Formula & Symmetry & System & experiment & Functional & Remark & Result \\
\hline
PtIrSi & F$\bar{4}$3m & - & - & PET-OMat-S (machine-learned potential) & without LO-TO splitting & maximum zone-center phonon frequency (no LO-TO splitting) 350 cm^-1 \\
Ag$_{2}$Hg$_{2}$Cl$_{3}$Br & Pmm2 & - & - & LDA+U & - & mean density of states in a window of roughly ±0.2 eV centred on E$_{F}$ 0.132 states/eV per atom \\
Ca$_{2}$MnNiO$_{5}$ & Ima2 & - & - & r2SCAN & - & largest local spin magnetic moment μ$_{spin}$ 2.980 μ_B \\
GaSbAs$_{2}$ & P$\bar{4}$m2 & on the lattice of GaAlAs2 & - & PBEsol & - & mean density of states in a window of roughly ±0.2 eV centred on E$_{F}$ 0.561 states/eV per atom; average Fermi velocity 6.174 10⁵ m/s \\
Na$_{2}$FeO$_{3}$ & Cmc2$_{1}$ & - & - & PBEsol & - & longest Na bond length in the first coordination shell 2.387 angstrom \\
GaSbSe$_{2}$Te & R3m & - & - & PET-OMAD-S+D3(BJ) (machine-learned potential) & without LO-TO splitting & maximum zone-center phonon frequency (no LO-TO splitting) 217 cm^-1 \\
YAlO$_{3}$ & R32 & at 6 GPa & YAlO3 (perovskite, Pnma) at ambient pressure: density 5.35 g/cm³ (from unit-cell volume) & PBEsol & - & lattice parameter a 5.296 angstrom; length of lattice vector c 13.54 angstrom; mass per unit volume 4.966 g/cm^3; nearest-neighbor distance averaged over all atoms 1.985 angstrom; min. Y–1NN distance 2.113 angstrom; longest Y bond length in the first coordination shell 2.364 angstrom \\
GeSi4C5 & Cm & +1.5% biaxial strain in the (100) plane & - & r2SCAN & - & volume per atom 11.2 Å³/atom \\
Mg$_{3}$As$_{2}$ & Pn$\bar{3}$m & +2.4% biaxial strain in the (001) plane & - & SCAN & - & strain energy 8.893 meV per atom; average in-plane normal stress (+ tensile, − compressive) 2.567 GPa \\
Sn$_{2}$ZrHfO$_{6}$ & Pmm2 & - & - & MACE-MPA-0 (machine-learned potential) & - & ΔH$_{f}$ -2.60 eV per atom \\
SiSbI & P3m1 & - & - & r²SCAN+rVV10 & - & mean density of states in a window of roughly ±0.2 eV centred on E$_{F}$ 0.406 states/eV per atom; average Fermi velocity 5.805 10⁵ m/s \\
Ba2BiTaO6 & P4/mmm & at 4 GPa & - & LDA & - & volume per atom 14.9 Å³/atom \\
Co$_{2}$NiAg & Pmm2 & - & - & EAM (force field) & - & bulk modulus B 143 GPa \\
GeC$_{3}$ & Imm2 & - & - & PBEsol & - & volume per atom 8.6 Å³/atom \\
PtPdSe$_{4}$ & P2/m & - & - & rev-vdW-DF2 & - & mean density of states in a window of roughly ±0.2 eV centred on E$_{F}$ 0.362 states/eV per atom \\
Co$_{4}$InGa & P$\bar{6}$m2 & - & - & LDA & - & ΔH$_{f}$ 0.15 eV per atom \\
Al$_{6}$N$_{3}$PAs$_{2}$ & Cm & -4.5% uniaxial strain along [001] & - & PBEsol & - & lattice parameter a 13.40 angstrom; length of lattice vector b 3.535 angstrom; length of lattice vector c 7.849 angstrom; mass per unit volume 3.554 g/cm^3; nearest-neighbor distance averaged over all atoms 2.026 angstrom; min. N–1NN distance 1.880 angstrom \\
RuGe & Pm$\bar{3}$m & - & - & PBEsol & - & volume per atom 13.5 Å³/atom \\
Fe6GeSi & P4/mmm & +2% biaxial strain in the (001) plane & - & PBE & - & net spin moment 1.58 Bohr magnetons per atom \\
C$_{5}$SiN$_{8}$ & I$\bar{4}$ & - & - & PET-OMat-S (machine-learned potential) & - & ΔH$_{f}$ 0.48 eV per atom \\
NiAl & R$\bar{3}$m & started as C2/m & NiAl (Pm-3m): volume 11.96 Å³/atom (diffraction) & AM05 & - & volume per atom 12.2 Å³/atom \\
Na$_{2}$Li$_{2}$TeSe$_{3}$ & P3m1 & at 0.5 GPa & - & GLLB-SC & - & computed band gap 0.71 eV \\
AlTaO$_{4}$ & I4$_{1}$/amd & - & - & r2SCAN & - & bulk modulus B 266 GPa \\
GaB$_{2}$N$_{2}$P & P3m1 & at 5 GPa & - & LDA & - & volume per atom 9.3 Å³/atom \\